DFT results

compound  space group  system  method  remark  result  measured
ordered Ga₀.₈Al₀.₂As  No. 82  -  GW (G0W0@PBE)  -  theoretical bandgap energy 1.56 eV  Ga0.8Al0.2As (alloy, F-43m): band gap 1.76 eV (film, low temperature, -400 mV bias, photocurrent onset)
MgHg₂Zn₃Se₆  No. 25  at 2 GPa  PET-MAD-S 1.6 (machine-learned potential)  -  atomic volume 24.6 Å³/atom  -
Pd₄CoNiIn₆  No. 139  -  PBEsol  -  frequency of the lowest Γ-point optical mode (negative values denote imaginary frequencies) 65.98 1/cm  -
FeCo₆Sb  No. 123  -  r2SCAN  -  total magnetic moment per atom 1.46 Bohr magnetons per atom  -
Al8N3As4Sb  P3m1  -  MACE-MPA-0 (machine-learned potential)  doubtful: it relaxed to a cell whose proportions differ from the given one's by over 8%  atomic volume 18.3 Å³/atom  -
V₃Cr₃Ge₂  No. 25  +4.5% shear strain between [010] and [001]  r2SCAN  -  DOS within ~0.2 eV of EF 0.462 states/eV per atom; strain energy 9.097 meV/atom; shear stress τ 5.232 GPa  -
Fe₃Pt₂  No. 194  -  PBEsol  -  ΔHf 0.43 eV/atom  -
Co₂PtSiGe  No. 38  -  AM05  -  DOS within ~0.4 eV of EF 0.840 states/eV per atom; maximum local spin moment 0.893 μ_B  -
WNb  No. 67  -  PBEsol  -  DOS within ~0.2 eV of EF 0.640 states/eV per atom; ⟨vF⟩ 6.264 10⁵ m/s  -
niobium digermanide  No. 139  -1.5% biaxial strain in the (001) plane  HSE06  -  DOS within ~0.2 eV of EF 0.241 states/eV per atom; ⟨vF⟩ 8.472 10⁵ m/s; strain energy 8.621 meV/atom; average in-plane stress (tensile positive) -5.489 GPa  -
C₂H₆Br₅SeTa  No. 36  -0.8% biaxial strain in the (100) plane  rVV10  -  hole effective mass (harmonic mean over directions) 1.891 m0; strain energy 0.208 meV/atom; average in-plane stress (tensile positive) -0.205 GPa  -
CrBO4  I-4  -  r2SCAN  -  maximum local spin moment 1.053 μ_B; optical transition energy (median) 4.593 eV  -
AgCo₄  No. 87  -3% biaxial strain in the (001) plane  r2SCAN  -  DOS within ~0.2 eV of EF 0.805 states/eV per atom; spin polarization near the Fermi level -69.20 %; maximum local spin moment 1.873 μ_B  -
TaTi2O6  P-31c  -  r2SCAN  -  density 6.360 g/cc; nearest-neighbor distance averaged over all atoms 1.996 Å; unit-cell edge length a 5.060 Å; unit-cell parameter c 8.777 Å  -
Cu₂InBS₄  No. 82  -  PBEsol  -  ΔHf -0.44 eV/atom  -
Sb3S3O2  I4/mmm  -4.5% biaxial strain in the (001) plane  SevenNet-0+D3(BJ) (machine-learned potential)  -  strain energy 37.89 meV/atom; average in-plane stress (tensile positive) -6.785 GPa  -
SrPd₅  No. 216  -  LDA  -  DOS within ~0.2 eV of EF 0.770 states/eV per atom  -
Pd5Ni  P-62m  -  MS-PBEl  -  DOS within ~0.2 eV of EF 1.249 states/eV per atom; spin polarization near the Fermi level -51.03 %; maximum local spin moment 1.191 μ_B  -
Cu₂Si₃  No. 164  -  r2SCAN  -  DOS within ~0.2 eV of EF 0.343 states/eV per atom  -
TiSn₂S₄Se₂  No. 8  -  rev-vdW-DF2  doubtful: the gap is so narrow that the bands may be crossed or inverted  theoretical minimum direct band gap 0.534 eV  -
Ru₂FeAl  No. 225  -1.6% biaxial strain in the (110) plane  HSE06  not the ground state  total magnetic moment per atom 0.80 Bohr magnetons per atom  -
NpNi2Si2  I4/mmm  +2.25% biaxial strain in the (110) plane  r2SCAN  -  total magnetic moment per atom 0.10 Bohr magnetons per atom  -
rocksalt lanthanum monosulfide  -  -  PET-OMat-S (machine-learned potential)  -  atomic volume 25.4 Å³/atom  volume 24.24 Å³/atom (diffraction)
MnPdSeS3  Cm  -  r²SCAN+rVV10  -  total magnetic moment per atom 0.49 Bohr magnetons per atom  -